Within r2SCAN+U, sarcopside-type Ni$_3$P$_2$O$_8$ is found to have a free path beyond which half of the heat is carried at 300 K by the Boltzmann equation in r2SCAN+U of 48.5 nm and a share of the heat-carrying phonons' scattering that is by four-phonon collisions at 300 K by the Boltzmann equation in r2SCAN+U of 3.0 %.

HfY$_2$O$_5$ (Cmcm) was studied in HSE06 hybrid DFT, where its calculated least direct gap equals 5.94 eV and its calculated band gap with spin-orbit coupling equals 5.79 eV.

Within r2SCAN meta-GGA, Hf$_3$SiC$_2$ (P6$_3$/mmc) is found to have a root-mean-square Fermi velocity of 7.28 10⁵ m/s, a plasma frequency along a of 5.07 eV, a plasma frequency along b of 5.07 eV and a plasma frequency along c of 4.70 eV.

BeZn$_3$O$_4$ (I-42m) was studied in r2SCAN meta-GGA, where its largest longitudinal piezoelectric stress coefficient equals 0.85 C/m², its largest longitudinal piezoelectric strain coefficient equals 4.8 pC/N, its largest longitudinal piezoelectric voltage coefficient equals 57.2 mV m/N, its largest piezoelectric shear coefficient equals 8.5 pC/N, its hydrostatic piezoelectric coefficient equals 0.0 pC/N and its largest coupling of a longitudinal thickness vibration equals 3.2 %.

As2Te2S (P21/c) (temperature: 300) was studied in Boltzmann equation in r2SCAN+rVV10, where its mean lattice thermal conductivity in r2SCAN with dispersion forces at 300 K equals 2.14 W/(m K), its lattice thermal conductivity in its worst direction at 300 K by the Boltzmann equation in r2SCAN equals 0.88 W/(m K), its ratio of the best direction's lattice thermal conductivity to the worst's at 300 K by the Boltzmann equation in r2SCAN equals 3.76, its mean width of the phonons, as a share of their frequency, at 300 K by the Boltzmann equation in r2SCAN equals 1.31 % and its share of the lattice thermal conductivity that is tunnelling between modes at 300 K by the Boltzmann equation in r2SCAN equals 2.92 %.

In$_2$Sc$_6$N (Fm-3m) was studied in r2SCAN meta-GGA, where its formation energy equals -0.83 eV per atom.

FeCrTeO6 (P42nm) was studied in Boltzmann equation in r2SCAN+U (remark: without scattering by spins), where its ratio of the lattice thermal conductivity in r2SCAN+U at 300 K in the best direction to that in the worst equals 1.13, its lattice thermal conductivity in r2SCAN+U at 300 K in the worst direction equals 23.76 W/(m K) and its mean lattice thermal conductivity at 300 K by the Boltzmann equation in r2SCAN+U equals 24.81 W/(m K).

IrNi$_7$ (Fm-3m) was studied in DFT (PBEsol), where its formation energy equals 0.02 eV per atom.

Sn$_2$ZnMgAs$_4$ (I-4) was studied in a learned potential, quasi-harmonic to first order, on a structure that the potential relaxed and DFT didn't, where its mean linear thermal expansion at 300 K by a learned potential equals 5.0 10⁻⁶/K, its mean linear thermal expansion from 300 to 1000 K by a learned potential equals 5.5 10⁻⁶/K, its mean Grüneisen parameter at 300 K by a learned potential equals 0.61, its thermal pressure coefficient at 300 K by a learned potential equals 0.90 MPa/K, its thermal expansion along a at 300 K by a learned potential equals 5.6 10⁻⁶/K and its thermal expansion along b at 300 K by a learned potential equals 5.6 10⁻⁶/K.

Within r2SCAN meta-GGA, Al$_2$V$_3$C (P4$_1$32) is found to have a shear modulus of 131 GPa and a Young's modulus of 323 GPa.

CuCd2InS4 (I-42m) was studied in r2SCAN meta-GGA, where its electron-phonon coupling λ with 0.05 holes per atom in r2SCAN equals 0.121, its logarithmic mean energy of the phonons that couple with 0.05 holes per atom in r2SCAN equals 10.3 meV, its superconducting temperature by anisotropic theory with 0.05 holes per atom in r2SCAN equals 0.0 K and its superconducting temperature with 0.05 holes per atom in r2SCAN equals 0.0 K.

Within r2SCAN meta-GGA, the (100) surface of FeAl6 (Cmcm) (no spin) is found to have a work function of 3.97 eV.

Within r2SCAN meta-GGA, monoclinic copper magnesium oxide (CuMgO2) (C2/m, #12) is found to have a bulk modulus of 154 GPa.

Within HSE06 hybrid DFT, ScRbTe$_2$ (R-3m) is found to have a volume of 34.2 Å³ per atom.

A (001) slab of ZrHfC$_2$ (P4/mmm) was studied in r2SCAN meta-GGA, where its surface energy equals 1.79 J/m².

Ni$_4$CaB (P6/mmm) was studied in r2SCAN meta-GGA, where its net magnetic moment equals 0.00 μB per atom.

Within r2SCAN meta-GGA, Ga$_6$Co$_5$ (Immm) is found to have a largest atomic moment of 0.80 μB, a magnetisation of 0.00 T and a size of the spin polarisation at Fermi level of 0.00 %.

A (01-15) slab of GaSr$_2$SbO$_6$ (R-3) was studied in r2SCAN meta-GGA (remark: may be polar), where its surface energy equals 1.38 J/m².

A (100) slab of cubic perovskite NbSrO$_3$ was studied in r2SCAN meta-GGA, where its work function equals 2.50 eV.

When Ga2AlN3 (alloy, P63mc) is measured, the band gap is 4.09 eV (film, photoluminescence peak). Within DD-RSH-CAM with spin-orbit coupling, Ga2AlN3 (Cmc21) is found to have a calculated band gap of 4.59 eV.

Experimentally, WO3 (P21/c) has a volume of 13.24 Å³/atom (diffraction). WO$_3$ (Pbcm) was studied in HSE06 hybrid DFT, where its volume equals 13.9 Å³ per atom.

VP$_2$O$_6$ (C2/c) was studied in r2SCAN+U, where its calculated band gap equals 3.20 eV.

Within r2SCAN+rVV10, Al$_4$CdSb$_4$S (Cm) is found to have a calculated band gap of 1.58 eV.

GaCrB$_2$O$_6$ (R-3) was studied in r2SCAN+U, where its density equals 4.61 g/cm³ and its energy above competing phases equals 0 meV/atom.